Computed values

We ran DD-RSH-CAM on AlBiO3 in C2/m (on the lattice of ScBiO3) and found that its theoretical Eg is 4.92 eV. When ZrSi6C3Ge4 in Imm2, orthorhombic is calculated with r2SCAN meta-GGA, the theoretical Eg is 0.00 eV. When CI2Se4 in Pna21, orthorhombic (at 4 GPa) is calculated with DFT-LDA, the theoretical Eg is 1.02 eV. We ran r2SCAN meta-GGA on CMn2 in C2/m (spins 90° spiral) and found that its theoretical Eg is 0.00 eV. We ran HSE06 hybrid DFT on BaAu2Ge in P63/mmc, hexagonal and found that its theoretical Eg is 0.00 eV. When Ca2MgPt4Ge3 in P-4m2, tetragonal is calculated with HISS, the theoretical Eg is 0.00 eV. We ran HSE12s on Fe2Co7Pt3 in Cm, monoclinic (-1% biaxial strain in the (001) plane) and found that its theoretical Eg is 0.00 eV. We ran PBEsol+DMFT on Mn2Mo2Cr3Ru in Pmmm, orthorhombic (at 6 GPa) and found that its theoretical Eg is 0.00 eV. When Mg4Sn3S7 in Imm2, orthorhombic (at 2 GPa) is calculated with r2SCANh, the theoretical Eg is 0.65 eV. We ran HSE06+D3 on 2H beta-GaSe and found that its theoretical Eg is 1.95 eV. In the lab, it shows a band gap of 1.98 eV (295 K, optical absorption). We ran DFT (PBEsol) on YAl2BP4 in Imm2, orthorhombic and found that its theoretical Eg is 0.00 eV. We ran HSE06 hybrid DFT on BaTiSb2 in Cmcm and found that its theoretical Eg is 0.00 eV. When HfTiZr2O2 in P1, triclinic (at 3 GPa) is calculated with DFT (PBEsol), the theoretical Eg is 0.00 eV. When Cu4InGaAl2S8 in Amm2 (+2% uniaxial strain along [100]) is calculated with PBE0-1/3, the theoretical Eg is 3.24 eV. When YAgSi in P63/mmc, hexagonal is calculated with rev-vdW-DF2, the theoretical Eg is 0.00 eV. When Ti2InN in R3m (-4.5% biaxial strain in the (11-20) plane, other dimensions held) is calculated with HLE17, the theoretical Eg is 0.00 eV. As measured, unstrained Ti2InN (Cr2AlC type, P63/mmc) has a band gap of 0 eV (a metal, no gap).